TlCd3 in No. 166
functional: PBE
atomic volume: 25.1 Å³ per atom

AlFe2B2 in No. 65, +0.8% biaxial strain in the (001) plane
functional: PBE
largest Al–ligand distance in the first coordination shell: 2.296 angstrom
lattice strain Δd/d0 of the (001) planes: -0.632 %

bcc Fe in Im-3m
functional: r2SCAN
magnetic moment: 2.67 μ_B/atom
lab value: saturation moment per atom 2.218 μB

NbLi4O4 in No. 87, at 8 GPa
functional: PBEsol
volumetric strain: -8.099 %

Ga2InNAs2 in No. 156
functional: PBE
atomic volume: 21.4 Å³ per atom

CaF2-type cobalt disilicide, -3% biaxial strain in the (001) plane
functional: AM05
atomic volume: 12.2 Å³ per atom
lab value: unstrained CoSi2 (Fm-3m): volume 12.87 Å³/atom (diffraction)

Ga2Te5 in I4/m
functional: HSE06
calculated smallest direct gap: 1.326 eV
lab value: Ga2Te5 (I4/m): smallest direct gap 1.36 eV (film, optical absorption corrected for scattering)

Hf3S4Se2 in No. 164, +2% biaxial strain in the (0001) plane, other dimensions held
functional: PBE+D3(BJ)
remark: without LO-TO splitting
highest optical phonon frequency at Γ: 313 cm-1

anhydrite (anhydrous calcium sulfate) in No. 63, -1.6% uniaxial strain along [100]
functional: PBEsol
hole conductivity effective mass (directional harmonic mean): 3.251 m_e
energy relative to the unstrained structure: 1.561 meV/atom
tension-positive uniaxial stress: -2.103 GPa

PtZrS2Te2, ultrathin sheet
functional: RPBE
remark: doubtful
electron affinity (EA): 4.40 eV

Ba2ZrVO6 in P4/mmm
functional: PET-OMat-S (machine-learned potential)
softest optical mode frequency at q = 0 (negative if unstable): -423.9 cm-1

Al2In2N3P in No. 25
functional: LDA
density: 5.092 g/cc
average distance from each atom to its closest neighbor: 2.032 angstrom
unit-cell edge length a: 3.392 angstrom
b lattice parameter: 3.506 angstrom
c lattice constant: 9.778 angstrom
mean In-site bond distance (CN = 4): 2.227 angstrom

ScB5N6 in No. 189
functional: HSE06
calculated band gap Eg: 3.76 eV

Ag9In2Bi in P2/m
functional: r2SCAN
DOS near EF (about ±0.4 eV): 0.272 states/eV per atom

MoTiZr2Se8 in No. 10, -4.5% uniaxial strain along [010], other dimensions held
functional: PBE+D3(BJ)
remark: doubtful: the average over energy may be far from the value at the Fermi level itself, and can even change the other way
DOS near EF (about ±0.4 eV): 0.465 states/eV per atom

AuAsZr2O6 in No. 123
functional: MACE-MPA-0 (machine-learned potential)
softest optical mode frequency at q = 0 (negative if unstable): -296.1 cm-1